## monoclinic AsSbSTe2 (No. 12)
GGA-PBE results
shortest distance between two atoms: 2.411 Å

## trigonal Cs4Au6S5 (No. 157)
GGA-PBEsol results
lattice constant a: 10.24 Å
lattice constant c: 5.325 Å
lab value: a = 10.243, c = 5.29 Å (diffraction)

## NbRu2Al (P4/mmm), (110) surface, 6.6 Å film
GGA-PBE results
surface energy: 2.3 J/m2

## (001)-oriented Pt2Mo-type VNi2 surface (No. 71), 7.4 Å film
DFT-LDA results
work function: 5.3 eV

## tetragonal GaB2P3 (No. 119), Si substituting for P (next to 2 B), 1 in 15
GGA-PBE results
lattice constant a: 3.380 Å
lattice constant c: 15.15 Å
mean distance from the doped site to its 2 nearest neighbours: 2.043 Å
change in volume per atom: 0.094 %

## fcc elemental silver
r²SCAN+rVV10 results
density of states within about 0.4 eV of the Fermi level: 0.268 states/eV per atom
shear modulus (Hill average): 33.50 GPa
Young's modulus (Hill average): 91.52 GPa
elastic constant C11: 137.3 GPa
elastic constant C12: 101.9 GPa
elastic constant C44: 51.25 GPa
lab value: shear modulus = 30.3 GPa (293 K, isotropic aggregate), Young's modulus = 83 GPa (fcc), C11 = 123 GPa, C12 = 93.7 GPa (single crystal, 298 K), C44 = 46 GPa (single crystal, 300 K)

## cubic ordered ZnTe0.75Se0.25 (No. 215)
Stillinger-Weber (force field) results
shear modulus (Hill average): 25.79 GPa
Young's modulus (Hill average): 68.26 GPa
elastic constant C11: 91.54 GPa
elastic constant C12: 50.93 GPa
elastic constant C44: 30.25 GPa
Poisson's ratio (Hill average): 0.324

## ilmenite zinc tin trioxide
GGA-PBE results
volume: 12 Å³/atom